Computed values

We ran optB88-vdW on 2H-WSSe in P63mc and found that its volume is 20 Å³ per atom.

We ran PBEsol on rhombohedral AgInBr2 in No. 160 (at a pressure of 3 GPa) and found that its volume is 28 Å³ per atom.

When orthorhombic silica in No. 40 (+2% isotropic strain within the (100) plane) is calculated with non-SCC DFTB (tight binding), the volume is 15 Å³ per atom. Measurements on unstrained SiO2 (P3221) find a volume of 12.57 Å³/atom (diffraction).

When orthorhombic MoWSTe3 in No. 26 (+3% isotropic strain within the (001) plane) is calculated with rev-vdW-DF2, the volume is 25 Å³ per atom.

We ran GFN1-xTB (tight binding) on beta-gallium nitride and found that its volume is 13 Å³ per atom. When GaN (P63mc) is measured, the volume is 11.52 Å³/atom (diffraction).

When trigonal PtTiS2Se2 in No. 164 is calculated with rev-vdW-DF2, the volume is 20 Å³ per atom.

When hexagonal Rh3LuB2 in No. 191 is calculated with PBE, the volume is 13 Å³ per atom.

When hexagonal WO3 in P6/mmm is calculated with r2SCAN, the volume is 15 Å³ per atom. Experimentally, WO3 (P6/mmm) has a volume of 14.99 Å³/atom (diffraction).

When Zn6S5Te in P3m1 is calculated with AM05, the volume is 21 Å³ per atom.

When rhombohedral MgSiPAs in No. 160 (+1.5% isotropic strain within the (0001) plane) is calculated with PBEsol, the volume is 23 Å³ per atom.

When monoclinic SrBa3O2I4 in No. 8 (-2.4% [010] uniaxial strain) is calculated with MACE-MPA-0 (machine-learned potential), the volume is 36 Å³ per atom.

When hexagonal Fe7Ge4 in No. 187 (+1% isotropic strain within the (11-20) plane) is calculated with CHGNet 0.3.0 (machine-learned potential), the volume is 13 Å³ per atom.